{"formula": "gold lead germanide Au₈PbGe₃", "sg": "P4̄m2, No. 115", "xc": "SevenNet-l3i5 (machine-learned potential)", "formation enthalpy [eV atom⁻¹]": 0.09}
{"formula": "ferrous selenide", "sg": "P4/nmm, No. 129", "case": "nanosheet, thickness 1 layer", "xc": "LDA", "remark": "doubtful: it includes the strain energy of another functional's geometry", "formation enthalpy [eV atom⁻¹]": -0.29}
{"formula": "Zn6SSe5", "sg": "Cm", "xc": "PET-OMAD-S (machine-learned potential)", "formation enthalpy [eV atom⁻¹]": -0.70}
{"formula": "indium gallium telluride InGaTe₂", "sg": "R3̄m, No. 166", "xc": "PBE", "remark": "doubtful: it includes the strain energy of another functional's geometry", "formation enthalpy [eV atom⁻¹]": -0.23}
{"formula": "magnesium zinc oxide Mg₅ZnO₆", "sg": "Cmmm, No. 65", "xc": "LAK", "remark": "doubtful: it includes the strain energy of another functional's geometry", "formation enthalpy [eV atom⁻¹]": -2.79}
{"formula": "tungsten molybdenum silicide WMoSi₄", "sg": "C2/m, No. 12", "xc": "PBEsol", "formation enthalpy [eV atom⁻¹]": -0.53}
{"formula": "SnGeBi₄Te₈", "sg": "P1̄, No. 2", "case": "nanosheet, thickness 1 layer", "xc": "rVV10", "formation enthalpy [eV atom⁻¹]": -0.16}
{"formula": "HfSSe", "sg": "P3m1", "case": "sheet, 1 layer", "xc": "PBE+D3(BJ)", "formation enthalpy [eV atom⁻¹]": -1.42}
{"formula": "Zn₂STe", "sg": "R3m, No. 160", "xc": "PBE", "remark": "doubtful: it includes the strain energy of another functional's geometry", "formation enthalpy [eV atom⁻¹]": -0.44}
{"formula": "YLuSi₂O₇", "sg": "C2, No. 5", "xc": "MS2", "remark": "doubtful: it includes the strain energy of another functional's geometry", "formation enthalpy [eV atom⁻¹]": -3.42}
{"formula": "arsenic(III) selenide", "sg": "P2₁/c, No. 14", "xc": "r2SCAN+D3(BJ)", "remark": "doubtful: it includes the strain energy of another functional's geometry", "formation enthalpy [eV atom⁻¹]": -0.11, "expt.": "formation enthalpy -85.9 kJ/mol, or -0.178 eV per atom (at 298 K, by fluorine combustion calorimetry)"}
{"formula": "rutile vanadium(IV) oxide", "xc": "PBEsol", "formation enthalpy [eV atom⁻¹]": -2.44, "expt.": "formation enthalpy -713 kJ/mol, or -2.46 eV/atom (tetragonal)"}
{"formula": "theta-aluminium oxide", "sg": "C2/m, No. 12", "xc": "revPBE+D3", "formation enthalpy [eV atom⁻¹]": -2.97, "expt.": "Al2O3 (α, R-3c): formation enthalpy -1675.7 kJ/mol"}
{"formula": "Al₂TeSe", "sg": "R3m, No. 160", "xc": "PBE+D3(BJ)", "formation enthalpy [eV atom⁻¹]": -0.44}
{"formula": "Ta₅SbAs₃", "sg": "Cm, No. 8", "xc": "PET-OMAD-S (machine-learned potential)", "formation enthalpy [eV atom⁻¹]": -0.47}
{"formula": "Ga₈P₅N₃", "sg": "I4̄m2, No. 119", "xc": "PBE", "formation enthalpy [eV atom⁻¹]": -0.23}